Calculated properties

Compound & Symmetry & Case & Method & Remark & Result & experiment \\
\hline
CdI2-type HfS₂ & - & atomically thin sheet, 3-layer & r2SCAN+D3(BJ) & - & cleaving energy 0.4 J m-2 & - \\
Cd3Ga2SnO8 & Cm & - & PBE & doubtful: it includes the strain energy of another functional's geometry & heat of formation -1.4 eV/atom & - \\
ordered PtGe₀.₅Si₀.₅ & Pmma, no. 51 & - & PET-OMat-S (machine-learned potential) & - & lowest q = 0 optical phonon frequency ν_opt (minus sign if imaginary) 39.61 cm-1 & - \\
GaAl₂NAs₂ & Imm2, no. 44 & - & LDA & doubtful: it includes the strain energy of another functional's geometry & heat of formation -0.5 eV/atom & - \\
1T'-MoTe₂ & - & - & PBE+D3(BJ) & - & lattice constant a 6.337 Å; unit-cell edge length b 3.469 Å; unit-cell edge length c 13.27 Å; β (conventional cell) 94.06 deg & a = 6.328, b = 3.477 Å (1T' monoclinic, 300 K, monoclinic setting, neutron powder diffraction, on the paper's own axes) \\
PdNi & - & (100)-oriented slab, film thickness ~13 Å, {111}-oriented with respect to the parent cubic axes, Pt in place of the outermost Pd & PBEsol & - & DOS within ~0.2 eV of EF 1.704 states/eV per atom; electron spin polarization in an energy window around EF -74.16 %; maximum site-projected spin moment 0.875 μB & - \\
Mg₂ZnO₃ & P2₁/m, no. 11 & neutral v_O defect (next to 3 Mg and 3 Zn), 24 atoms/cell & PBEsol & - & average outward displacement of the defect's nearest neighbors -0.049 Å; maximum displacement of a host atom from its unrelaxed position 0.330 Å & - \\
ordered GaAs₀.₄Sb₀.₆(100) slab & Imm2, no. 44 & 8.4 Å slab & r2SCAN & - & ionization potential 4.9 eV & - \\
Cs8N2BrCl & F-43m & - & MACE-MPA-0 (machine-learned potential) & doubtful: the cell and its end members may not have kept one structure & excess enthalpy over a mechanical mixture of P4̄3m Cs₄NBr and P4̄3m Cs₄NCl 3.298 meV per atom & - \\
SnGe3Te4 & Cm & neutral Te vacancy (site 2 of 3), 24-atom cell, from the pure elements & BLYP & doubtful: it includes the strain energy of another functional's geometry & defect formation energy 0.7 eV & - \\
α-SnO & P4/nmm, no. 129 & In_Sn defect, 6.25% In substitution & PBE+D3(BJ) & - & DOS within ~0.4 eV of EF 0.095 states/eV per atom & - \\
Fe2Co & Fmmm & (001) surface, 6.0 Å film & PBE & - & DOS within ~0.2 eV of EF 0.995 states/eV per atom; electron spin polarization in an energy window around EF -64.77 %; maximum site-projected spin moment 2.708 μB & - \\